Simulation summary

compound & space group & functional & remark & result & measured \\
\hline
Np2Se5 & P42/nmc & r²SCAN+rVV10 & - & ΔHf -1.43 eV/atom & - \\
Li4Fe3AlO8 & R-3m & r²SCAN+U & - & V/N 8.8 Å³ per atom & - \\
BaSr2Ag3P3 & P63/mcm & HSE06 & - & computed lowest direct bandgap 0.96 eV & - \\
SrI2 & Pnma & r2SCAN & - & ρ_calc 4.77 g/cm^3; energy relative to the most stable decomposition products 41 meV/atom; energy of cohesion 3.35 eV/atom & SrI2 (Pbca): density = 4549 kg/m³ (298 K), cohesive energy = 234.3 kcal/mol (298 K) \\
V2O3(OH)2 & #12 & r²SCAN+rVV10 & - & ΔHf -2.09 eV/atom & - \\
barium tellurite (BaTeO3) & #11 & HSE06 & - & net spin moment 0.00 Bohr magnetons per atom & - \\
Ba2AuP & #227 & r2SCAN & - & ΔHf -1.05 eV/atom & - \\
åkermanite-type Ba2CoGe2O7 & - & r2SCAN & the magnetic order is undecided & maximum local magnetic moment 2.46 μB; μ0M 0.00 T; FM stabilisation energy against the most favourable competing order -5 meV per magnetic atom & ordered moment = 2.81 μB (for Co, extrapolated to 0 K, by neutron diffraction, on a single crystal), saturation moment per atom = 0.275 μB (in a saturating field, in the basal plane, 4 K, magnetization) \\
GeC3P & #12 & r²SCAN+rVV10 & - & ρ_calc 2.95 g/cm^3; energy relative to the most stable decomposition products 219 meV/atom; energy of cohesion 5.94 eV/atom; total DOS at the Fermi energy 0.01 per eV per atom & - \\
antiperovskite Ni3CdC & Pm-3m & r2SCAN & - & ρ_calc 8.92 g/cm^3; energy relative to the most stable decomposition products 20 meV/atom; energy of cohesion 4.51 eV/atom; total DOS at the Fermi energy 0.88 per eV per atom & - \\
LiCo2F6 & #136 & r2SCAN & the magnetic order is undecided & maximum local magnetic moment 2.89 μB; μ0M 0.85 T & - \\
RhPt4Ga3 & Pbam & PBE & - & ΔHf -0.56 eV/atom & - \\
cobalt pyrovanadate (Co2V2O7) & #43 & r²SCAN+U & the magnetic order is undecided & net spin moment 0.00 Bohr magnetons per atom & - \\
RbCu2Br3 & Cmcm & r²SCAN+rVV10 & - & ρ_calc 4.62 g/cm^3; energy relative to the most stable decomposition products 5 meV/atom; energy of cohesion 3.15 eV/atom & - \\
palladium metaarsenate (PdAs2O6) & #162 & HSE06+D3 & - & computed bandgap energy 3.02 eV & - \\
KCl2 & C2/m & r2SCAN & - & net spin moment 0.00 Bohr magnetons per atom & - \\